{"formula": "CdSnZn2O4", "sg": "#44", "xc": "MACE-MPA-0+D3(BJ) (machine-learned potential)", "remark": "without LO-TO splitting", "highest optical phonon frequency at Γ [cm-1]": 526}
{"formula": "BaFe2PbO6", "sg": "#123", "case": "-2.4% (001) biaxial strain", "xc": "DFT-PBEsol", "near-Fermi-level density of states (DOS, window half-width ≈ 0.2 eV) [states/eV per atom]": 0.286, "spin polarization near the Fermi level [%]": -6.12, "largest on-site spin moment [Bohr magnetons]": 2.713, "mean in-plane stress σ∥ (positive = tensile) [GPa]": -6.694}
{"formula": "Pt3S2Se4", "sg": "#164", "xc": "PBE+D3(BJ)", "remark": "doubtful", "near-Fermi-level density of states (DOS, window half-width ≈ 0.2 eV) [states/eV per atom]": 0.178}
{"formula": "YScTaNbO8", "sg": "#3", "case": "-2.4% strain applied along the [001] axis", "xc": "DFT-PBEsol", "volume [Å3/atom]": 11.9}
{"formula": "rock-salt SnSe", "sg": "Fm-3m", "xc": "AM05", "volume [Å3/atom]": 26.4, "lab value": "volume = 27.27 Å³/atom (diffraction)"}
{"formula": "cubic SrTiO3", "sg": "Pm-3m", "case": "+0.8% biaxial strain in the (110) plane", "xc": "PET-OMAD-S (machine-learned potential)", "energy difference ΔE with respect to the unstrained lattice [meV atom⁻¹]": 1.676, "mean in-plane stress σ∥ (positive = tensile) [GPa]": 2.801}
{"formula": "Mo3VS7Se", "sg": "#8", "xc": "DFT (r2SCAN)", "remark": "doubtful", "near-Fermi-level density of states (DOS, window half-width ≈ 0.4 eV) [states/eV per atom]": 0.242}
{"formula": "InBeP", "sg": "P4/nmm", "xc": "hybrid DFT (HSE06)", "calculated Eg [eV]": 0.00}
{"formula": "TeSe11", "sg": "#5", "case": "+1.2% (001) biaxial strain", "xc": "PBE+D3(BJ)", "calculated Eg [eV]": 0.44}
{"formula": "In2GaP3", "sg": "#156", "xc": "hybrid DFT (HSE06)", "calculated direct band gap [eV]": 1.445}
{"formula": "SnPt3SSe7", "sg": "#156", "xc": "PBE+D3(BJ)", "near-Fermi-level density of states (DOS, window half-width ≈ 0.4 eV) [states/eV per atom]": 0.212}
{"formula": "YTiGe", "sg": "#129", "case": "-2.4% (001) biaxial strain", "xc": "MACE-MPA-0 (machine-learned potential)", "energy difference ΔE with respect to the unstrained lattice [meV atom⁻¹]": 13.45, "mean in-plane stress σ∥ (positive = tensile) [GPa]": -4.337}
{"formula": "Ag2TaNbO6", "sg": "R-3", "xc": "MACE-MPA-0 (machine-learned potential)", "bulk modulus B [GPa]": 164}
{"formula": "Mn2PtNi", "sg": "#47", "case": "biaxially strained by +1.5% in the (001) plane, cell otherwise fixed", "xc": "DFT-PBEsol", "remark": "doubtful", "near-Fermi-level density of states (DOS, window half-width ≈ 0.2 eV) [states/eV per atom]": 1.332, "avg. Fermi velocity vF [10⁵ m/s]": 2.126}
{"formula": "Mg2Pb", "sg": "Fm-3m", "case": "at 6 GPa", "xc": "EAM (force field)", "volume [Å3/atom]": 26.5, "lab value": "Mg2Pb (Fm-3m) at ambient pressure: volume = 26.62 Å³/atom (diffraction)"}
{"formula": "NaFeAsO4", "sg": "#62", "xc": "PBEsol+U", "remark": "not the ground state", "largest on-site spin moment [Bohr magnetons]": 3.715}
{"formula": "SmSI-type HfNCl", "case": "+1% (0001) biaxial strain", "xc": "PBE+D3(BJ)", "low-frequency dielectric constant": 11.0}
{"formula": "Y3TiO6", "sg": "#8", "xc": "MACE-MPA-0 (machine-learned potential)", "Hill-averaged shear modulus GH [GPa]": 55.67, "Young's modulus (Voigt–Reuss–Hill average) [GPa]": 145.7}
{"formula": "hexagonal ZnTiO3", "xc": "GLLB-SC", "calculated direct band gap [eV]": 5.184, "lab value": "band gap = 3.1 eV"}
{"formula": "ordered Hf0.5Zr0.5GeO4", "sg": "#82", "case": "biaxially strained by -4.5% in the (001) plane, cell otherwise fixed", "xc": "DFT-PBE", "mean nearest-neighbour distance [Å]": 1.803, "smallest first-neighbour distance of zirconium [Å]": 2.078, "maximum distance from Zr to its first-shell neighbors [Å]": 2.238}
{"formula": "WC-type TaAs", "case": "biaxially strained by +3% in the (0001) plane, cell otherwise fixed", "xc": "PET-MAD-S 1.6 (machine-learned potential)", "remark": "without LO-TO splitting", "highest optical phonon frequency at Γ [cm-1]": 234, "lab value": "unstrained TaAs (non-centrosymmetric body-centred tetragonal, I41md): highest zone-centre phonon = 260.9 cm⁻¹ (single crystal, 300 K, polarized Raman scattering)"}
{"formula": "InBN2", "sg": "#146", "xc": "r²SCAN+D3(BJ)", "mass density [g/cm3]": 5.214, "mean nearest-neighbour distance [Å]": 1.629, "a-axis lattice constant [Å]": 5.110, "lattice constant c [Å]": 19.47, "mean distance d_avg of the 3 nearest atoms from the In site [Å]": 2.064}
{"formula": "Ni3Cu4", "sg": "#139", "case": "pressurized to 12 GPa", "xc": "DFT (r2SCAN)", "net spin moment [μB/atom]": 0.15}
{"formula": "PbZnBiCl", "sg": "#187", "xc": "rev-vdW-DF2", "volume [Å3/atom]": 27.7}